Relaxed structures from a DFT study of I on P's site in AlP (F-43m)

They can include metastable forms and reference structures, such as a clean host or a free molecule. Learned potentials proposed many of the starting structures, and made any amorphous part.

A periodic cell (Al27IP26, charge +2), relaxed in r2SCAN:
54
Lattice="-8.2175 0 8.2175 0 8.2175 8.2175 -8.2175 8.2175 0" pbc="T T T"
Al -2.743 5.465 2.742
Al -0.232 2.969 2.953
Al -5.244 7.977 2.971
P -4.113 4.098 4.102
P -6.883 6.816 4.125
P -9.611 9.553 4.121
Al -2.741 2.733 5.472
Al -5.473 5.467 5.471
Al -0.012 5.464 5.47
Al -8.21 8.222 5.504
Al -2.745 8.194 5.469
Al -5.489 10.943 5.512
P -6.897 4.131 6.811
P -4.112 6.839 6.841
P -9.598 6.85 6.835
P -12.312 9.553 6.819
P -9.59 12.317 6.841
P -6.849 9.581 6.857
Al -5.263 2.969 7.981
Al -0.247 7.981 7.966
Al -8.217 5.516 8.214
Al -2.743 5.464 8.203
Al -10.929 8.222 8.221
Al -5.479 8.206 8.209
Al -8.222 10.948 8.209
Al -2.786 10.944 8.214
Al -5.495 13.655 8.222
P -9.619 4.13 9.536
P -12.306 6.816 9.55
P -6.852 6.858 9.579
I -15.069 9.552 9.581
P -9.576 9.582 9.581
P -4.127 9.582 9.577
P -12.307 12.343 9.618
P -6.852 12.303 9.58
P -9.614 15.035 9.607
Al -5.488 5.512 10.944
Al -2.775 8.221 10.938
Al -10.921 10.942 10.942
Al -8.21 13.654 10.937
Al -8.223 8.207 10.951
Al -5.48 10.947 10.951
P -9.59 6.839 12.318
P -12.304 9.62 12.346
P -6.855 9.582 12.303
P -15.03 12.344 12.343
P -9.597 12.335 12.319
P -12.327 15.067 12.322
Al -8.217 10.944 13.644
Al -5.494 8.221 13.655
Al -10.962 13.698 13.688
P -9.623 9.623 15.025
P -15.041 15.035 15.034
P -12.329 12.335 15.054

A periodic cell (Al27IP26), relaxed in r2SCAN with forces of up to 0.13 eV/Å left:
54
Lattice="-8.2175 0 8.2175 0 8.2175 8.2175 -8.2175 8.2175 0" pbc="T T T"
Al -5.475 2.752 2.739
Al -0.166 2.941 2.926
Al -5.264 8.046 2.953
P -4.102 4.125 4.112
P -6.862 6.833 4.117
P -9.601 9.583 4.122
Al -5.474 5.487 5.49
Al -0.041 5.515 5.516
Al -8.204 8.234 5.494
Al -10.946 10.962 5.484
Al -2.648 8.123 5.565
P -6.873 4.128 6.82
P -9.593 6.864 6.839
P -12.31 9.583 6.827
P -6.838 9.601 6.849
P -9.585 12.308 6.849
P -4.152 6.843 6.872
Al -0.67 7.54 7.543
Al -5.293 2.938 8.044
Al -8.217 5.502 8.215
Al -2.699 5.513 8.179
Al -10.94 8.233 8.227
Al -5.489 8.217 8.218
Al -2.755 10.948 8.211
Al -8.224 10.952 8.209
Al -5.491 13.686 8.204
I -15.112 9.524 9.535
P -9.609 4.127 9.561
P -12.316 6.834 9.572
P -6.845 6.851 9.586
P -9.586 9.602 9.592
P -4.121 9.597 9.589
P -6.852 12.33 9.578
P -12.298 12.352 9.608
P -9.632 15.046 9.646
Al -8.214 8.218 10.94
Al -8.227 13.685 10.938
Al -10.942 5.487 10.957
Al -5.472 5.488 10.959
Al -2.757 8.223 10.954
Al -10.948 10.949 10.97
P -9.56 6.846 12.277
P -6.842 9.595 12.31
P -9.578 12.332 12.32
P -12.315 15.08 12.334
P -12.249 9.573 12.403
P -15.038 12.355 12.356
Al -5.477 8.223 13.673
Al -8.223 10.947 13.674
Al -13.677 10.95 13.705
Al -10.955 13.69 13.692
P -15.003 15.045 15.014
P -9.591 9.666 15.057
P -12.325 12.333 15.073

A periodic cell (Al27IP26, charge +1, atomic moments summing to 0.1 μB), relaxed in r2SCAN:
54
Lattice="-8.2175 0 8.2175 0 8.2175 8.2175 -8.2175 8.2175 0" pbc="T T T"
Al -2.739 5.464 2.745
Al -0.24 2.982 2.964
Al -5.214 7.949 3.001
P -4.109 4.099 4.106
P -6.883 6.814 4.135
P -9.605 9.561 4.115
Al -5.465 5.465 5.476
Al -0.016 5.464 5.465
Al -8.22 8.221 5.496
Al -2.742 8.181 5.471
Al -10.96 10.943 5.472
Al -5.483 10.945 5.506
P -6.9 4.132 6.812
P -4.118 6.844 6.85
P -9.603 6.856 6.831
P -12.319 9.561 6.825
P -9.595 12.32 6.837
P -6.852 9.581 6.851
Al -0.272 7.954 7.94
Al -5.254 2.98 7.975
Al -8.229 5.507 8.204
Al -2.748 5.464 8.201
Al -10.94 8.222 8.213
Al -5.481 8.209 8.212
Al -8.229 10.947 8.203
Al -2.778 10.948 8.21
Al -5.492 13.664 8.219
P -9.617 4.131 9.532
P -12.3 6.814 9.55
P -6.853 6.848 9.578
I -15.065 9.541 9.586
P -9.582 9.583 9.577
P -4.123 9.585 9.578
P -12.306 12.347 9.621
P -6.854 12.306 9.579
P -9.62 15.035 9.605
Al -8.222 8.21 10.946
Al -2.768 8.223 10.943
Al -10.93 10.944 10.947
Al -8.213 13.664 10.94
Al -5.478 5.504 10.952
Al -5.476 10.949 10.954
P -9.582 6.844 12.31
P -6.855 9.586 12.306
P -15.027 12.347 12.345
P -9.594 12.334 12.312
P -12.322 15.072 12.325
P -12.296 9.622 12.356
Al -5.487 8.223 13.66
Al -8.223 10.95 13.651
Al -10.962 13.692 13.688
P -9.625 9.626 15.021
P -15.042 15.034 15.025
P -12.334 12.334 15.059

A periodic cell (Al27IP26, charge +1, atomic moments summing to 0.2 μB), relaxed in r2SCAN with forces of up to 0.20 eV/Å left:
54
Lattice="-8.2175 0 8.2175 0 8.2175 8.2175 -8.2175 8.2175 0" pbc="T T T"
Al -5.482 2.74 2.75
Al -2.737 5.478 2.759
Al -0.201 2.95 2.949
Al -5.273 8.021 2.956
P -4.112 4.111 4.121
P -6.871 6.831 4.136
P -9.61 9.576 4.135
Al -10.961 5.481 5.492
Al -5.474 5.48 5.492
Al -0.026 5.487 5.502
Al -8.213 8.229 5.51
Al -2.713 8.173 5.516
Al -5.484 10.95 5.509
Al -10.956 10.961 5.493
P -6.881 4.131 6.832
P -12.313 9.572 6.838
P -4.132 6.847 6.868
P -9.597 6.863 6.856
P -6.848 9.592 6.866
P -9.59 12.318 6.86
Al -0.46 7.763 7.77
Al -5.289 2.943 8.029
Al -8.222 5.505 8.226
Al -2.729 5.488 8.207
Al -10.941 8.231 8.242
Al -5.484 8.218 8.231
Al -8.223 10.954 8.225
Al -2.77 10.955 8.224
Al -5.496 13.673 8.226
I -15.128 9.536 9.539
P -9.615 4.129 9.57
P -12.314 6.823 9.576
P -6.854 6.855 9.593
P -9.585 9.598 9.603
P -4.118 9.595 9.598
P -12.314 12.347 9.617
P -6.854 12.323 9.598
P -9.638 15.032 9.646
Al -5.484 5.5 10.961
Al -8.219 8.219 10.961
Al -2.768 8.223 10.965
Al -10.944 10.952 10.968
Al -8.222 13.675 10.958
P -9.578 6.848 12.316
P -6.852 9.595 12.328
P -9.596 12.338 12.332
P -12.324 15.071 12.339
P -12.294 9.596 12.375
P -15.044 12.351 12.356
Al -5.482 8.223 13.676
Al -8.224 10.959 13.674
P -9.624 9.652 15.037
P -15.019 15.033 15.023
P -12.336 12.334 15.075

A periodic cell (Al27IP26), relaxed in r2SCAN:
54
Lattice="-8.2175 0 8.2175 0 8.2175 8.2175 -8.2175 8.2175 0" pbc="T T T"
Al -5.469 2.728 2.743
Al -2.736 5.465 2.751
Al -0.247 2.997 2.969
Al -5.187 7.916 3.031
P -4.104 4.099 4.11
P -6.886 6.809 4.145
P -9.597 9.566 4.107
Al -5.458 5.464 5.481
Al -0.026 5.466 5.461
Al -8.226 8.223 5.492
Al -2.743 8.17 5.47
Al -10.96 10.932 5.471
Al -5.477 10.95 5.498
P -6.908 4.136 6.811
P -9.607 6.862 6.826
P -12.326 9.566 6.832
P -6.854 9.586 6.846
P -9.6 12.319 6.832
P -4.128 6.851 6.858
Al -0.296 7.928 7.915
Al -5.246 2.998 7.965
Al -8.237 5.502 8.198
Al -2.752 5.465 8.194
Al -10.944 8.223 8.209
Al -5.483 8.216 8.215
Al -8.235 10.946 8.199
Al -2.769 10.95 8.203
Al -5.489 13.671 8.217
P -9.618 4.135 9.526
P -12.294 6.812 9.549
P -6.852 6.844 9.579
I -15.065 9.523 9.583
P -9.588 9.587 9.577
P -4.115 9.587 9.581
P -12.308 12.349 9.624
P -6.852 12.306 9.579
P -9.626 15.032 9.605
Al -8.219 8.217 10.944
Al -2.76 8.221 10.95
Al -8.216 13.671 10.941
Al -5.47 5.498 10.96
Al -10.939 10.948 10.952
P -9.576 6.852 12.3
P -6.852 9.587 12.314
P -9.589 12.334 12.305
P -15.024 12.35 12.345
P -12.315 15.075 12.331
P -12.294 9.624 12.36
Al -5.478 8.222 13.666
Al -8.231 10.953 13.658
Al -10.96 13.682 13.689
P -9.63 9.628 15.015
P -15.041 15.029 15.016
P -12.339 12.334 15.065

A periodic cell (Al64IP63, charge +2), relaxed in r2SCAN:
128
Lattice="-10.9567 0 10.9567 0 10.9567 10.9567 -10.9567 10.9567 0" pbc="T T T"
Al -2.766 5.503 2.752
Al -5.452 8.189 2.752
Al -0.24 2.983 2.977
Al -7.974 10.716 2.984
P -4.114 4.109 4.108
P -6.848 6.843 4.109
P -9.607 9.554 4.143
P -12.358 12.308 4.14
Al -2.765 2.751 5.504
Al -5.476 5.478 5.481
Al -0.013 5.503 5.505
Al -13.697 8.221 5.477
Al -8.204 8.189 5.505
Al -2.741 8.212 5.482
Al -5.452 10.941 5.505
Al -10.948 10.965 5.512
Al -8.223 13.691 5.516
P -6.849 4.108 6.843
P -9.601 6.849 6.848
P -4.109 6.846 6.848
P -12.327 9.59 6.847
P -15.066 12.314 6.848
P -6.847 9.586 6.853
P -9.586 12.327 6.865
P -12.326 15.065 6.853
Al -5.452 2.75 8.191
Al -13.699 5.482 8.215
Al -8.205 5.504 8.19
Al -2.742 5.479 8.215
Al -16.436 8.221 8.217
Al -10.958 8.227 8.223
Al -5.475 8.212 8.216
Al -0.013 8.189 8.191
Al -2.767 10.943 8.19
Al -13.689 10.958 8.225
Al -8.213 10.952 8.229
Al -10.96 13.699 8.229
Al -5.487 13.697 8.224
Al -8.219 16.43 8.226
P -9.613 4.144 9.551
P -12.33 6.853 9.583
P -6.849 6.852 9.587
P -15.068 9.59 9.586
P -9.588 9.591 9.588
P -4.113 9.587 9.587
P -17.774 12.308 9.555
P -12.324 12.327 9.59
P -6.85 12.327 9.589
P -15.061 15.065 9.588
P -9.588 15.065 9.589
P -12.326 17.799 9.587
Al -7.981 2.983 10.717
Al -0.246 10.716 10.711
Al -5.452 5.503 10.944
Al -2.766 8.189 10.944
Al -10.953 5.517 10.961
Al -13.691 8.227 10.956
Al -8.214 8.229 10.952
Al -16.402 10.965 10.965
Al -10.955 10.959 10.959
Al -5.488 10.953 10.952
Al -13.685 13.699 10.954
Al -8.221 13.693 10.958
Al -2.778 13.692 10.96
Al -10.96 16.424 10.954
Al -5.487 16.43 10.957
Al -8.226 19.14 10.965
P -12.362 4.144 12.3
P -15.065 6.849 12.312
P -9.588 6.867 12.325
P -17.771 9.554 12.307
P -12.326 9.591 12.326
P -6.85 9.591 12.324
I -20.544 12.315 12.326
P -15.049 12.327 12.328
P -9.588 12.327 12.326
P -4.125 12.329 12.325
P -12.325 15.065 12.326
P -6.851 15.064 12.325
P -15.067 17.805 12.339
P -9.586 17.789 12.327
P -12.36 20.511 12.346
P -17.772 15.1 12.35
Al -8.224 5.516 13.69
Al -10.962 8.229 13.699
Al -5.485 8.226 13.695
Al -13.685 10.952 13.701
Al -8.221 10.958 13.692
Al -2.773 10.965 13.687
Al -16.398 13.69 13.691
Al -10.955 13.693 13.693
Al -5.49 13.7 13.699
Al -13.688 16.43 13.695
Al -8.213 16.423 13.7
Al -10.949 19.14 13.688
P -12.326 6.852 15.065
P -15.061 9.586 15.067
P -9.589 9.591 15.063
P -12.325 12.327 15.064
P -6.851 12.327 15.062
P -17.77 12.351 15.101
P -20.52 15.1 15.099
P -15.065 15.071 15.067
P -9.589 15.064 15.062
P -17.803 17.809 15.067
P -12.327 17.808 15.065
P -15.066 20.547 15.065
Al -8.219 8.226 16.428
Al -10.962 10.953 16.425
Al -5.486 10.958 16.427
Al -13.69 13.696 16.427
Al -8.215 13.7 16.423
Al -16.435 16.439 16.436
Al -10.957 16.43 16.426
P -12.327 9.587 17.8
P -15.067 12.341 17.804
P -9.589 12.329 17.788
P -17.804 15.071 17.806
P -12.33 15.071 17.801
P -20.532 17.805 17.803
P -15.067 17.811 17.803
P -17.806 20.547 17.804
Al -8.226 10.965 19.139
Al -10.953 13.692 19.135
P -12.363 12.352 20.507
P -15.069 15.071 20.54
P -17.805 17.808 20.543
P -20.524 20.511 20.51

A periodic cell (Al64IP63), relaxed in r2SCAN:
128
Lattice="-10.9567 0 10.9567 0 10.9567 10.9567 -10.9567 10.9567 0" pbc="T T T"
Al -5.481 2.742 2.743
Al -8.215 5.477 2.74
Al -5.455 8.199 2.748
Al -2.748 5.491 2.756
Al -0.194 2.944 2.947
Al -8.025 10.776 2.932
P -4.11 4.11 4.114
P -6.844 6.848 4.112
P -9.599 9.56 4.133
P -12.352 12.31 4.137
Al -8.213 2.741 5.474
Al -2.749 2.748 5.496
Al -5.469 5.483 5.487
Al -8.207 8.199 5.501
Al -5.435 10.945 5.521
Al -10.951 10.958 5.501
Al -8.21 13.69 5.513
Al -10.954 16.456 5.506
P -6.842 4.11 6.845
P -9.593 6.842 6.85
P -15.068 12.32 6.844
P -12.321 15.063 6.848
P -4.1 6.85 6.856
P -12.326 9.586 6.852
P -6.845 9.584 6.852
P -9.584 12.323 6.862
Al -5.459 2.748 8.206
Al -8.2 5.491 8.207
Al -10.951 8.22 8.223
Al -5.48 8.215 8.227
Al -0.033 8.238 8.246
Al -8.207 10.95 8.229
Al -13.692 10.961 8.22
Al -10.956 13.702 8.227
Al -5.465 13.677 8.217
Al -13.688 16.421 8.225
Al -2.689 10.895 8.267
P -9.602 4.135 9.557
P -12.325 6.849 9.587
P -6.845 6.846 9.593
P -15.061 9.586 9.587
P -9.584 9.587 9.593
P -4.138 9.581 9.599
P -17.775 12.311 9.56
P -12.322 12.326 9.591
P -6.846 12.326 9.59
P -15.065 15.063 9.591
P -9.58 15.065 9.587
P -12.327 17.777 9.587
Al -0.661 10.286 10.295
Al -8.009 2.945 10.76
Al -2.71 8.238 10.925
Al -10.966 16.418 10.948
Al -8.224 19.151 10.949
Al -10.951 5.496 10.961
Al -13.689 8.22 10.961
Al -8.206 8.222 10.958
Al -5.493 10.942 10.956
Al -16.412 10.958 10.961
Al -10.95 10.959 10.962
Al -13.686 13.701 10.956
Al -8.214 13.694 10.955
Al -2.76 13.687 10.955
Al -5.486 16.425 10.953
Al -16.407 16.455 10.959
P -12.355 4.135 12.311
P -15.062 6.842 12.32
P -9.583 6.855 12.329
P -17.78 9.56 12.314
P -12.32 9.588 12.329
P -6.847 9.582 12.336
I -20.599 12.276 12.271
P -15.051 12.323 12.328
P -9.582 12.327 12.331
P -4.121 12.323 12.327
P -12.326 15.064 12.333
P -6.851 15.064 12.331
P -15.05 17.817 12.316
P -9.59 17.794 12.322
P -17.772 15.091 12.354
P -12.363 20.518 12.393
Al -8.211 5.504 13.701
Al -10.955 8.222 13.706
Al -13.684 10.949 13.705
Al -8.211 10.95 13.701
Al -2.764 10.951 13.698
Al -16.4 13.69 13.702
Al -10.958 13.694 13.698
Al -13.7 16.437 13.691
Al -16.429 19.164 13.694
Al -10.963 19.151 13.688
P -12.319 6.846 15.068
P -15.061 9.584 15.068
P -9.576 9.582 15.066
P -17.764 12.337 15.106
P -12.323 12.326 15.066
P -6.849 12.333 15.063
P -20.515 15.091 15.098
P -15.054 15.063 15.076
P -9.582 15.064 15.062
P -17.796 17.806 15.073
P -12.327 17.799 15.067
P -15.072 20.542 15.069
Al -13.686 8.215 16.433
Al -10.957 10.943 16.419
Al -5.488 10.951 16.425
Al -13.696 13.677 16.448
Al -16.43 16.43 16.439
Al -10.96 16.425 16.427
Al -19.175 19.164 16.441
Al -13.694 19.175 16.429
P -12.314 9.581 17.774
P -15.031 12.3 17.84
P -9.585 12.323 17.791
P -17.793 15.064 17.816
P -12.325 15.064 17.8
P -20.553 17.817 17.821
P -15.06 17.806 17.809
P -17.8 20.543 17.797
Al -8.215 10.952 19.149
Al -10.957 13.687 19.152
Al -19.178 16.437 19.169
Al -13.693 16.425 19.176
Al -16.44 19.175 19.175
P -12.343 12.393 20.526
P -15.069 15.065 20.545
P -17.802 17.799 20.543
P -20.477 20.518 20.505

A periodic cell (Al64IP63, charge +1, atomic moments summing to 0.2 μB), relaxed in r2SCAN:
128
Lattice="-10.9567 0 10.9567 0 10.9567 10.9567 -10.9567 10.9567 0" pbc="T T T"
Al -5.484 2.741 2.743
Al -8.213 5.47 2.742
Al -2.758 5.497 2.753
Al -5.453 8.193 2.751
Al -8.011 10.754 2.945
Al -0.209 2.954 2.953
P -4.111 4.109 4.112
P -6.845 6.843 4.111
P -9.601 9.556 4.138
P -12.354 12.311 4.139
Al -8.212 2.741 5.47
Al -2.757 2.748 5.501
Al -5.471 5.48 5.485
Al -8.205 8.193 5.503
Al -2.734 8.214 5.48
Al -5.449 10.945 5.506
Al -10.952 10.959 5.505
Al -8.218 13.688 5.512
Al -10.96 16.452 5.501
P -6.845 4.109 6.844
P -9.599 6.844 6.847
P -12.328 9.586 6.848
P -15.067 12.315 6.844
P -4.101 6.848 6.853
P -6.845 9.585 6.851
P -9.586 12.323 6.862
P -12.323 15.064 6.85
Al -5.455 2.748 8.197
Al -8.203 5.497 8.197
Al -10.955 8.222 8.222
Al -5.475 8.214 8.221
Al -0.014 8.208 8.214
Al -8.211 10.949 8.227
Al -2.738 10.928 8.217
Al -13.691 10.957 8.221
Al -10.958 13.698 8.228
Al -5.478 13.686 8.219
Al -13.691 16.429 8.221
Al -8.22 16.431 8.218
P -9.606 4.139 9.554
P -12.328 6.849 9.583
P -6.845 6.846 9.589
P -15.064 9.585 9.585
P -9.585 9.587 9.589
P -4.118 9.583 9.592
P -17.773 12.311 9.557
P -12.323 12.325 9.59
P -6.848 12.324 9.589
P -15.062 15.063 9.589
P -9.584 15.063 9.588
P -12.324 17.793 9.588
Al -0.479 10.471 10.477
Al -8.003 2.954 10.746
Al -2.74 8.208 10.941
Al -10.953 5.504 10.959
Al -13.69 8.222 10.956
Al -8.21 8.223 10.954
Al -5.487 10.946 10.953
Al -16.408 10.959 10.96
Al -10.952 10.957 10.96
Al -13.685 13.698 10.954
Al -8.217 13.692 10.957
Al -2.77 13.692 10.96
Al -10.962 16.422 10.951
Al -5.486 16.425 10.954
Al -16.411 16.452 10.953
Al -8.219 19.142 10.959
P -12.358 4.139 12.307
P -15.065 6.845 12.314
P -9.587 6.859 12.325
P -17.774 9.556 12.311
P -12.323 9.587 12.326
P -6.847 9.585 12.328
I -20.588 12.284 12.281
P -15.051 12.323 12.326
P -9.583 12.325 12.328
P -4.122 12.324 12.326
P -12.324 15.063 12.328
P -6.85 15.062 12.328
P -15.062 17.807 12.328
P -9.587 17.791 12.325
P -17.775 15.091 12.351
P -12.371 20.502 12.38
Al -8.219 5.507 13.693
Al -10.958 8.223 13.701
Al -5.479 8.215 13.694
Al -13.685 10.95 13.701
Al -8.215 10.952 13.696
Al -2.769 10.959 13.698
Al -16.401 13.689 13.695
Al -10.955 13.691 13.694
Al -13.694 16.43 13.691
Al -10.953 19.142 13.693
P -12.322 6.847 15.067
P -15.061 9.585 15.067
P -9.583 9.585 15.064
P -17.772 12.342 15.097
P -12.322 12.323 15.064
P -6.849 12.329 15.062
P -20.518 15.092 15.095
P -15.06 15.066 15.069
P -9.584 15.062 15.061
P -17.801 17.805 15.068
P -12.328 17.8 15.066
P -15.07 20.543 15.067
Al -8.218 8.215 16.432
Al -10.958 10.947 16.424
Al -5.487 10.952 16.425
Al -13.692 13.686 16.433
Al -16.433 16.432 16.435
Al -10.958 16.425 16.425
Al -13.696 19.173 16.43
P -12.32 9.584 17.793
P -15.055 12.322 17.814
P -9.585 12.325 17.791
P -17.8 15.066 17.809
P -12.328 15.066 17.798
P -20.541 17.807 17.807
P -15.064 17.805 17.805
P -17.802 20.542 17.798
Al -8.214 10.959 19.142
Al -10.953 13.693 19.141
Al -13.696 16.43 19.172
Al -16.438 19.174 19.173
P -12.366 12.379 20.502
P -15.07 15.066 20.541
P -17.802 17.8 20.541
P -20.489 20.503 20.497

A periodic cell (Al27IP26, charge +2), relaxed in HSE06:
54
Lattice="-8.2175 0 8.2175 0 8.2175 8.2175 -8.2175 8.2175 0" pbc="T T T"
Al -2.743 5.465 2.742
Al -0.232 2.969 2.953
Al -5.244 7.977 2.971
P -4.113 4.098 4.102
P -6.883 6.816 4.125
P -9.611 9.553 4.121
Al -2.741 2.733 5.472
Al -5.473 5.467 5.471
Al -0.012 5.464 5.47
Al -8.21 8.222 5.504
Al -2.745 8.194 5.469
Al -5.489 10.943 5.512
P -6.897 4.131 6.811
P -4.112 6.839 6.841
P -9.598 6.85 6.835
P -12.312 9.553 6.819
P -9.59 12.317 6.841
P -6.849 9.581 6.857
Al -5.263 2.969 7.981
Al -0.247 7.981 7.966
Al -8.217 5.516 8.214
Al -2.743 5.464 8.203
Al -10.929 8.222 8.221
Al -5.479 8.206 8.209
Al -8.222 10.948 8.209
Al -2.786 10.944 8.214
Al -5.495 13.655 8.222
P -9.619 4.13 9.536
P -12.306 6.816 9.55
P -6.852 6.858 9.579
I -15.069 9.552 9.581
P -9.576 9.582 9.581
P -4.127 9.582 9.577
P -12.307 12.343 9.618
P -6.852 12.303 9.58
P -9.614 15.035 9.607
Al -5.488 5.512 10.944
Al -2.775 8.221 10.938
Al -10.921 10.942 10.942
Al -8.21 13.654 10.937
Al -8.223 8.207 10.951
Al -5.48 10.947 10.951
P -9.59 6.839 12.318
P -12.304 9.62 12.346
P -6.855 9.582 12.303
P -15.03 12.344 12.343
P -9.597 12.335 12.319
P -12.327 15.067 12.322
Al -8.217 10.944 13.644
Al -5.494 8.221 13.655
Al -10.962 13.698 13.688
P -9.623 9.623 15.025
P -15.041 15.035 15.034
P -12.329 12.335 15.054

A periodic cell (Al27IP26, charge +1, net moment 1 μB), relaxed in HSE06 with forces of up to 0.13 eV/Å left:
54
Lattice="-8.2175 0 8.2175 0 8.2175 8.2175 -8.2175 8.2175 0" pbc="T T T"
Al -5.478 2.743 2.751
Al -2.741 5.485 2.757
Al -0.188 2.945 2.933
Al -5.274 8.028 2.963
P -4.108 4.114 4.124
P -6.881 6.83 4.134
P -9.599 9.576 4.133
Al -5.471 5.486 5.492
Al -0.014 5.49 5.504
Al -8.213 8.23 5.519
Al -2.713 8.187 5.516
Al -5.484 10.948 5.515
Al -10.953 10.958 5.494
P -6.888 4.137 6.825
P -12.319 9.578 6.847
P -9.596 6.849 6.851
P -4.115 6.846 6.867
P -6.851 9.596 6.871
P -9.591 12.329 6.856
Al -0.478 7.747 7.752
Al -5.302 2.946 8.043
Al -8.214 5.512 8.234
Al -10.934 8.228 8.232
Al -5.485 8.212 8.22
Al -8.233 10.956 8.221
Al -2.781 10.952 8.234
Al -10.943 13.705 8.218
Al -5.491 13.668 8.23
I -15.132 9.49 9.53
P -9.62 4.136 9.563
P -12.318 6.837 9.573
P -6.849 6.865 9.599
P -9.583 9.591 9.598
P -4.132 9.586 9.597
P -12.314 12.347 9.628
P -6.855 12.315 9.592
P -9.636 15.043 9.655
Al -5.488 5.5 10.962
Al -8.227 8.212 10.965
Al -2.774 8.232 10.97
Al -10.935 10.95 10.963
Al -8.221 13.667 10.953
P -9.584 6.846 12.329
P -6.849 9.588 12.316
P -9.592 12.334 12.334
P -12.328 15.073 12.338
P -12.292 9.612 12.374
P -15.037 12.345 12.356
Al -5.479 8.231 13.674
Al -8.218 10.95 13.666
Al -10.964 13.696 13.701
P -9.624 9.661 15.044
P -15.01 15.04 15.031
P -12.33 12.334 15.074

A periodic cell (Al27IP26), relaxed in HSE06:
54
Lattice="-8.2175 0 8.2175 0 8.2175 8.2175 -8.2175 8.2175 0" pbc="T T T"
Al -5.478 2.746 2.735
Al -0.154 2.94 2.92
Al -5.268 8.061 2.948
P -4.105 4.117 4.109
P -6.864 6.835 4.114
P -9.596 9.583 4.119
Al -5.472 5.487 5.487
Al -0.039 5.524 5.524
Al -8.206 8.231 5.496
Al -5.461 10.948 5.488
Al -10.948 10.958 5.484
Al -2.636 8.125 5.575
P -6.874 4.128 6.818
P -9.59 6.858 6.842
P -12.314 9.582 6.833
P -6.841 9.6 6.849
P -9.588 12.31 6.845
P -4.148 6.845 6.872
Al -0.67 7.536 7.543
Al -5.298 2.938 8.057
Al -8.214 5.501 8.219
Al -2.69 5.522 8.179
Al -10.937 8.231 8.226
Al -5.492 8.216 8.216
Al -2.757 10.948 8.211
Al -8.228 10.952 8.205
Al -5.494 13.684 8.204
I -15.141 9.5 9.506
P -9.611 4.127 9.561
P -12.318 6.835 9.569
P -6.845 6.851 9.586
P -9.585 9.6 9.59
P -4.122 9.593 9.585
P -6.855 12.325 9.576
P -12.295 12.356 9.613
P -9.63 15.056 9.656
Al -8.215 8.217 10.938
Al -8.228 13.682 10.937
Al -10.945 5.487 10.96
Al -5.473 5.487 10.958
Al -2.763 8.227 10.959
Al -10.947 10.947 10.97
P -9.559 6.847 12.279
P -6.846 9.593 12.308
P -9.58 12.332 12.321
P -12.314 15.075 12.334
P -12.244 9.576 12.408
P -15.034 12.358 12.359
Al -5.472 8.227 13.667
Al -8.222 10.948 13.671
Al -10.955 13.69 13.694
P -14.994 15.056 15.016
P -9.579 9.672 15.068
P -12.325 12.333 15.072

A periodic cell (Al27IP26, charge +2), relaxed in DD-RSH-CAM:
54
Lattice="-8.2175 0 8.2175 0 8.2175 8.2175 -8.2175 8.2175 0" pbc="T T T"
Al -2.744 5.465 2.739
Al -0.225 2.962 2.952
Al -5.252 7.985 2.964
P -4.114 4.099 4.099
P -6.876 6.819 4.123
P -9.611 9.559 4.121
Al -2.743 2.734 5.471
Al -5.474 5.465 5.471
Al -0.013 5.465 5.472
Al -8.21 8.221 5.501
Al -2.743 8.194 5.471
Al -5.489 10.941 5.506
P -6.889 4.127 6.815
P -4.115 6.841 6.842
P -9.596 6.851 6.835
P -12.312 9.558 6.82
P -9.589 12.314 6.842
P -6.849 9.583 6.852
Al -5.264 2.963 7.987
Al -0.237 7.987 7.976
Al -8.218 5.51 8.214
Al -2.742 5.465 8.201
Al -10.932 8.221 8.221
Al -5.482 8.209 8.211
Al -8.22 10.945 8.212
Al -2.781 10.944 8.214
Al -5.494 13.657 8.221
P -9.615 4.127 9.544
P -12.31 6.819 9.556
P -6.853 6.854 9.579
I -15.068 9.562 9.58
P -9.581 9.582 9.582
P -4.124 9.583 9.576
P -12.307 12.345 9.611
P -6.852 12.308 9.58
P -9.615 15.037 9.603
Al -5.489 5.507 10.943
Al -8.221 8.208 10.948
Al -2.773 8.221 10.938
Al -10.927 10.942 10.942
Al -5.482 10.946 10.948
Al -8.211 13.657 10.937
P -9.59 6.84 12.316
P -12.304 9.613 12.345
P -6.855 9.584 12.306
P -15.037 12.345 12.343
P -9.596 12.332 12.317
P -12.329 15.066 12.319
Al -8.218 10.944 13.649
Al -5.493 8.221 13.657
Al -10.962 13.696 13.687
P -9.618 9.616 15.03
P -15.046 15.037 15.034
P -12.331 12.332 15.054

A periodic cell (Al27IP26, charge +1, net moment 1 μB), relaxed in DD-RSH-CAM with forces of up to 0.12 eV/Å left:
54
Lattice="-8.2175 0 8.2175 0 8.2175 8.2175 -8.2175 8.2175 0" pbc="T T T"
Al -5.477 2.743 2.751
Al -2.741 5.485 2.757
Al -0.187 2.944 2.931
Al -5.275 8.028 2.962
P -4.107 4.115 4.124
P -6.882 6.831 4.134
P -9.599 9.576 4.133
Al -10.964 5.479 5.484
Al -5.471 5.486 5.492
Al -0.012 5.488 5.502
Al -8.213 8.23 5.519
Al -2.715 8.189 5.514
Al -5.484 10.948 5.515
Al -10.953 10.958 5.494
P -6.889 4.137 6.825
P -12.319 9.578 6.847
P -9.596 6.85 6.851
P -4.114 6.847 6.867
P -6.852 9.596 6.871
P -9.591 12.331 6.856
Al -0.472 7.753 7.758
Al -5.304 2.945 8.044
Al -8.214 5.512 8.234
Al -10.934 8.229 8.232
Al -5.485 8.211 8.22
Al -8.234 10.956 8.221
Al -2.782 10.951 8.234
Al -10.944 13.703 8.22
Al -5.491 13.667 8.231
I -15.131 9.491 9.531
P -9.62 4.137 9.562
P -12.317 6.837 9.572
P -6.849 6.865 9.599
P -9.583 9.591 9.598
P -4.133 9.586 9.597
P -12.315 12.346 9.629
P -6.856 12.314 9.591
P -9.636 15.043 9.654
Al -5.488 5.5 10.962
Al -8.228 8.212 10.965
Al -2.774 8.233 10.97
Al -10.935 10.949 10.963
Al -8.221 13.666 10.953
P -9.584 6.846 12.331
P -6.85 9.588 12.315
P -9.592 12.334 12.334
P -12.328 15.073 12.338
P -12.293 9.613 12.373
P -15.036 12.344 12.355
Al -5.479 8.231 13.674
Al -8.217 10.95 13.666
P -9.624 9.661 15.044
P -15.011 15.039 15.031
P -12.331 12.335 15.075
